DFT results

With HSE06, as a correction to r²SCAN+rVV10, we obtain for the (0 1 0) surface plane of monoclinic Ga6SbIO14F2 (C2/m) a HSE06 ionisation potential (IP) of 9.08 eV and a HSE06 electron affinity of 6.87 eV.
Calculations on the (0 0 1) surface plane of monoclinic Cu2CdSnTeSe3 (Cm) with HSE06, as a correction to r²SCAN+rVV10 (remark: from the mean of two faces 0.3 eV apart) yield a HSE06 ionisation potential (IP) of 5.21 eV and a HSE06 electron affinity of the most stable surface of 4.45 eV.
With HSE06, as a correction to r²SCAN+rVV10, we obtain for the (0 1 0) surface plane of orthorhombic VSbO2F6 (Amm2) a HSE06 ionisation potential (IP) of 11.17 eV and a HSE06 electron affinity of the most stable surface of 6.38 eV.
With HSE06, as a correction to r²SCAN, we obtain for the (1 1 -1) surface plane of monoclinic LaBiO4 (P2/c) (remark: about 0.3 eV less on a face of like energy) a HSE06 ionisation potential (IP) of 7.79 eV and a HSE06 electron affinity of 5.45 eV.
With HSE06, as a correction to r²SCAN+rVV10, we obtain for the (110) surface of LiMg2AlTe4 (I-42m) (against: water) (remark: about 0.4 eV less on a face of like energy) a HSE06 ionisation potential (IP) of 6.29 eV and a HSE06 electron affinity of 2.94 eV.
With HSE06, as a correction to r²SCAN+rVV10, we obtain for the (0 0 1) surface plane of triclinic WO(PO4)F (P-1) a HSE06 ionisation potential (IP) of 9.96 eV and a HSE06 electron affinity of the most stable surface of 5.20 eV.
With HSE06, as a correction to r²SCAN, we obtain for the (0 1 0) surface plane of orthorhombic ScHfTaO6 (Pbcn) (against: SiC) (remark: from the mean of two faces 0.5 eV apart; about 0.9 eV more on a face of like energy) a HSE06 ionisation potential (IP) of 8.02 eV and a HSE06 electron affinity of 2.32 eV.
Calculations on the (310) surface of Mg4MnO5 (I4/m) (against: CdTe) with HSE06, as a correction to r²SCAN+rVV10 yield a HSE06 ionisation potential (IP) of 4.07 eV and a HSE06 electron affinity of -0.03 eV.
With HSE06, as a correction to r²SCAN+rVV10, we obtain for the (10-10) surface plane of wurtzite magnesium telluride (atoms: as cut, against: CdTe) a HSE06 ionisation potential (IP) of 5.47 eV and a HSE06 electron affinity of 2.11 eV.
With HSE06, as a correction to r²SCAN+rVV10, we obtain for the (0 1 0) surface plane of orthorhombic K3GaAs2 (Ibam) a HSE06 ionisation potential (IP) of 2.52 eV and a HSE06 electron affinity of the most stable surface of 1.03 eV.
Calculations on the (11-24) surface plane of hexagonal FrRbS (P6_3/mmc) with HSE06, as a correction to r²SCAN+rVV10 yield a HSE06 ionisation potential (IP) of 3.00 eV and a HSE06 electron affinity of the most stable surface of 0.01 eV.
With HSE06, as a correction to r²SCAN+rVV10, we obtain for the (1 1 0) surface plane of orthorhombic Ba2CdO3 (Immm) (remark: about 0.6 eV less on a face of like energy; the crystal distorts in a learned potential) a HSE06 ionisation potential (IP) of 4.12 eV and a HSE06 electron affinity of the most stable surface of 2.32 eV.
With HSE06, as a correction to r²SCAN+rVV10, we obtain for the (0 1 0) surface plane of monoclinic CrV5F24 (P2) (remark: from the mean of two faces 0.6 eV apart) a HSE06 ionisation potential (IP) of 9.35 eV and a HSE06 electron affinity of the most stable surface of 6.68 eV.
With HSE06, as a correction to r²SCAN+rVV10, we obtain for the (1 1 0) surface plane of tetragonal LiInTe2 (lithium indium ditelluride) (I-42d) (against: water) a HSE06 ionisation potential (IP) of 6.01 eV and a HSE06 electron affinity of 3.54 eV.
With HSE06, as a correction to r²SCAN+rVV10, we obtain for the (0001) surface of AgInF6 (R-3) (remark: about 1.8 eV more on a face of like energy) a HSE06 ionisation potential (IP) of 9.26 eV and a HSE06 electron affinity of the most stable surface of 6.36 eV.
Calculations on the (1 1 2) surface plane of monoclinic La2NiGeO6 (P2_1/c) (against: GaAs) with HSE06, as a correction to r²SCAN+U yield a HSE06 ionisation potential (IP) of 6.80 eV and a HSE06 electron affinity of 2.05 eV.
Calculations on the (0001) surface plane of rhombohedral Cd2O(OH)F (R-3m) with HSE06, as a correction to r²SCAN+rVV10 yield a HSE06 ionisation potential (IP) of 8.43 eV and a HSE06 electron affinity of the most stable surface of 6.02 eV.
With HSE06, as a correction to r²SCAN+rVV10, we obtain for the (0 1 0) surface plane of orthorhombic Cs2NaAlAs2 (Ibam) a HSE06 ionisation potential (IP) of 1.80 eV and a HSE06 electron affinity of -0.28 eV.
Calculations on the (0 1 0) surface plane of triclinic Li4GaAl3Te4Se4 (P1) (against: water) with HSE06, as a correction to r²SCAN+rVV10 yield a HSE06 ionisation potential (IP) of 6.19 eV and a HSE06 electron affinity of 3.21 eV.
With HSE06, as a correction to r²SCAN+rVV10, we obtain for the (0 0 1) surface plane of tetragonal CsBaTaO4 (P4/nmm) a HSE06 ionisation potential (IP) of 4.03 eV and a HSE06 electron affinity of 0.46 eV.
Calculations on the (100) surface of Hf2TiSnO8 (P2) (against: Si) with HSE06, as a correction to r²SCAN+rVV10 (remark: about 0.3 eV more on a face of like energy) yield a HSE06 ionisation potential (IP) of 8.95 eV and a HSE06 electron affinity of 3.94 eV.
Calculations on the (10-10) surface of Cd5Se4S (P3m1) with HSE06, as a correction to r²SCAN+rVV10 yield a HSE06 ionisation potential (IP) of 6.29 eV and a HSE06 electron affinity of the most stable surface of 4.66 eV.
Calculations on the (1 1 0) surface plane of tetragonal Cs2MgGeTe2Se2 (P-42_1m) with HSE06, as a correction to r²SCAN yield a HSE06 ionisation potential (IP) of 3.57 eV and a HSE06 electron affinity of 1.34 eV.
With HSE06, as a correction to r²SCAN+rVV10, we obtain for the (01-15) surface of Ba3H2Si2O6 (R-3m) (against: Si) a HSE06 ionisation potential (IP) of 6.42 eV and a HSE06 electron affinity of 0.50 eV.
With HSE06, as a correction to r²SCAN, we obtain for the (111) surface of Sr(IO3)2 (Pa-3) (against: SiC) (remark: about 2.1 eV less on a face of like energy) a HSE06 ionisation potential (IP) of 7.35 eV and a HSE06 electron affinity of 2.03 eV.
With HSE06, as a correction to r²SCAN, we obtain for the (0 0 1) surface plane of triclinic CaBi6O4(PO4)4 (P-1) (against: InP) (remark: about 1.2 eV more on a face of like energy) a HSE06 ionisation potential (IP) of 6.58 eV and a HSE06 electron affinity of 1.64 eV.
Calculations on the (0001) surface plane of trigonal Ca5Cd4O8(OH)F (P-3m1) with HSE06, as a correction to r²SCAN+rVV10 yield a HSE06 ionisation potential (IP) of 7.72 eV and a HSE06 electron affinity of the most stable surface of 4.05 eV.
With HSE06, as a correction to r²SCAN+rVV10, we obtain for the (0001) surface plane of hexagonal MoS2 (molybdenum(IV) sulfide) (P6_3/mmc) a HSE06 ionisation potential (IP) of 5.48 eV and a HSE06 electron affinity of the most stable surface of 4.25 eV. When MoS2 (2H monolayer, P63/mmc) is measured, the ionisation energy is 6.02 eV (monolayer, UPS). When MoS2 (P63/mmc) is measured, the electron affinity is 4 eV.
Calculations on the (0001) surface plane of trigonal Ga2AlSe2S2 (P-3m1) with HSE06, as a correction to r²SCAN+rVV10 yield a HSE06 ionisation potential (IP) of 7.85 eV and a HSE06 electron affinity of 5.49 eV.
Calculations on the (0001) surface plane of trigonal PbCd7Cl12F6 (P312) with HSE06, as a correction to r²SCAN+rVV10 yield a HSE06 ionisation potential (IP) of 8.77 eV and a HSE06 electron affinity of the most stable surface of 5.77 eV.
With HSE06, as a correction to r²SCAN+rVV10, we obtain for the (-2 1 1) surface plane of triclinic CaMg2Mn2(CN2)5 (P-1) a HSE06 ionisation potential (IP) of 5.15 eV and a HSE06 electron affinity of 1.08 eV.
Calculations on the (010) surface of CaYMgTaO6 (Pc) (against: SiC) with HSE06, as a correction to r²SCAN (remark: about 0.4 eV more on a face of like energy) yield a HSE06 ionisation potential (IP) of 7.75 eV and a HSE06 electron affinity of 1.72 eV.